1. PtFe (R-3m): MEAM (force field) (remark: not the ground state) volume 13.6 A^3/atom [experimental value: PtFe (P4/mmm): volume = 13.80 Å³/atom (diffraction)]
2. macedonite (lead(II) titanate): rVV10 volume 13.5 A^3/atom [experimental value: volume = 12.67 Å³/atom (158 K, diffraction)]
3. TlGaNP (R3m), at 3 GPa: r2SCAN+D3(BJ) volume 17.2 A^3/atom
4. PbSn (I-4m2), at 4 GPa: PBE volume 28.6 A^3/atom
5. Ba2NbPbO6 (P4/mmm): MACE-MPA-0 (machine-learned potential) volume 16.2 A^3/atom
6. rocksalt magnesium selenide (Fm3̄m): PBEsol volume 20.2 A^3/atom
7. MgZnO₂ (R3̄m): revPBE volume 10.1 A^3/atom
8. HfMoS3Te (P3m1), -1% biaxial strain in the (0001) plane: rev-vdW-DF2 volume 21.0 A^3/atom
9. Fe3Co (Cmmm), -0.8% uniaxial strain along [100]: MEAM (force field) volume 11.5 A^3/atom
10. RuCS (Pmn2₁), -3.6% isotropic strain within the (100) plane: PBE volume 11.4 A^3/atom
11. ScFeGe (P6̄2m): PBE volume 16.0 A^3/atom
12. Cd5S4Te (R3m): Stillinger-Weber (force field) volume 26.5 A^3/atom